{"compound": "orthorhombic Ga2ZnGeN4", "space_group": "Pmm2", "method": "HSE06", "calculated band-gap energy [eV]": 1.8, "experiment": "Ga2ZnGeN4 (alloy, P63mc): band gap 3.02 eV"}
{"compound": "tetragonal AlCoTi", "space_group": "I4mm", "system": "uniaxial [001] strain of -1.5%, laterally clamped", "method": "PBEsol", "calculated band-gap energy [eV]": 0.0}